First-principles data

[r2SCAN+rVV10, against HSE06's band edges] orthorhombic silicon diselenide (Ibam), substitutional As on the Si site: donor CTL below the CB minimum = 1.92 eV, acceptor level above the VBM = 1.48 eV, deepest defect transition level, from the nearer of the VBM and CBM = 1.14 eV
[HSE06+D3] CdZn4O5 (I-4m2): heat of formation = -1.4 eV atom⁻¹
[r²SCAN] Ta2NiGe (P2_1/m): magnetic moment per atom = 0.0 μB per atom
[r²SCAN] Zn3TeS2 (Cmc21): hydrogenic donor binding energy = 26.9 meV, donor Bohr radius = 28.3 Å, effective static dielectric constant seen by a point charge = 9.4
[r2SCAN, against HSE06's band edges] MgBeSi2P4 (I-4), Rh on Si's site: donor CTL below the CB minimum = 1.13 eV, acceptor level above the VBM = 1.43 eV, deepest defect transition level, from the nearer of the VBM and CBM = 0.85 eV, photon energy ħω_max at the maximum of the defect emission band = 0.95 eV, classical capture barrier height in the configuration coordinate diagram = 1.25 eV
[an optimally tuned hybrid with spin-orbit coupling] CuMgVO4 (Cmcm): calculated band gap = 3.1 eV
[r²SCAN] triclinic bismuth tantalate (remark: without LO-TO splitting): top zone-centre optical mode = 910 cm⁻¹
[r²SCAN] CaRhGe3 (I4mm), (100) surface: work function = 4.0 eV
[r²SCAN] Hf3Ge2 (P4/mbm), (221) surface: surface energy per unit area = 1.9 J m-2
[r²SCAN] InAsTe3 (C2/m): atomic volume = 34 Å³/atom
[r²SCAN] HfNi4Au (F-43m): bulk modulus B0 = 211 GPa
[r2SCAN+rVV10] CsHgScTe3 (Cmcm): mass per unit volume = 6.04 g/cm³, E_compound − E_competing phases = 5 meV/atom, cohesion energy = 3.24 eV atom⁻¹
[r2SCAN+rVV10] Sc5C (R-3m) (remark: the magnetic order is undecided): magnetic moment per atom = 0.4 μB per atom
[r²SCAN] Ti3SnO (Cmcm): heat of formation = -1.3 eV atom⁻¹
[optB86b-vdW] TaBSe (R-3m): heat of formation = -0.8 eV atom⁻¹
[the study of adsorption in HSE06+D4 (starting from r2SCAN's structures)] ScHf2N3 (10-12) surface (P-3m1): H* adsorption energy ΔE_ads (hybrid DFT, HSE06+D4) = -0.64 eV
[r²SCAN] Ca2Ir2O7 (Imma), (011) surface, slab: large: r2SCAN-calculated hydrogen adsorption energy ΔE_H = -2.828 eV
[r2SCAN+rVV10] CaIn (I4/mmm): elongation of the Wulff shape = 1, flatness of the equilibrium crystal habit = 1, area fraction of the dominant facet family in the Wulff shape = 48 %, mean specific surface energy of the Wulff polyhedron = 0.83 J m-2, formation energy ΔEf for a 5 nm crystallite = -0.407 eV atom⁻¹, sphericity of the equilibrium crystal shape = 0.94
[r²SCAN] V2Ni21B6 (Fm-3m), no spin: heat of formation = -0.3 eV atom⁻¹
[HSE] β-magnesium arsenide (P-3m1): calculated band gap = 1.5 eV [measured: Mg3As2 (cubic, Ia-3): band gap 2.6 eV]
[r²SCAN] TaAlGe (Fdd2): magnetic moment per atom = 0.0 μB per atom
[r²SCAN] TiNi6Ge (Fm-3m): modulus of rigidity = 99 GPa, E = 257 GPa
[r2SCAN+U] schafarzikite (FeSb2O4): maximum magnetic moment on an individual atom = 3.47 μB, saturation magnetic polarisation Js = 0.00 T, FM stabilisation energy against the most favourable competing order = -16 meV per magnetic atom [measured: ordered moment 3.8 μB (for Fe, 4.2 K, neutron powder diffraction)]
[r²SCAN] G-phase Hf6Ni16Si7: modulus of rigidity = 117 GPa, E = 296 GPa
[the study of a defect (r2SCAN, against HSE06's band edges)] β-MgMoO4 (C2/m), interstitial Si: E_form (mid-gap Fermi level, growth conditions favoring the defect) = 2.65 eV, formation energy of the interstitial with the Fermi level at midgap, referenced to the pure element = -1.78 eV
[RPBE] FeSi-type cobalt monosilicide (remark: +2.38 eV on another face): ΔE_C (RPBE) = 3.02 eV
[r2SCANh] YIn8Ga16Al7O48 (C2): bandgap calculated with spin–orbit coupling (SOC) = 3.65 eV, mass per unit volume = 5.74 g/cm³, E_compound − E_competing phases = 53 meV/atom
[r2SCAN+rVV10] RbCeTe2 (R-3m), (10-17) surface: surface energy per unit area = 0.4 J m-2
[r²SCAN] VW2O6 (P4_2/mnm): magnetic moment per atom = 0.0 μB per atom
[r²SCAN] SrSiTeO6 (10-11) surface (P312) (remark: may be polar): surface energy per unit area = 1.1 J m-2
[r²SCAN] Zr31SiN32 (Pm-3m): mass per unit volume = 7.16 g/cm³, E_compound − E_competing phases = 73 meV/atom, cohesion energy = 7.08 eV atom⁻¹, Fermi-level density of states = 0.31 per eV per atom
[r²SCAN] Zr3SiO8 (I-42m): mass per unit volume = 5.53 g/cm³, E_compound − E_competing phases = 47 meV/atom, cohesion energy = 7.22 eV atom⁻¹